At the DFT (PBEsol) level, Ga2AlInAs2Bi2 (space group Pm, No. 6) shows a bulk modulus B0 of 51 GPa.
According to DFT (r2SCAN), Y2O3 (space group R-3c) has a bulk modulus B0 of 148 GPa. When Y2O3 (C-type cubic bixbyite, Ia-3) is measured, the bulk modulus is 147 GPa (powder, high-pressure XRD).
According to DFT (PBEsol), Sc2InGaO6 (space group R3) has a bulk modulus B0 of 186 GPa.
At the DFT (PBEsol) level, K2AlInTe4 (space group I-42m) shows a bulk modulus B0 of 20 GPa.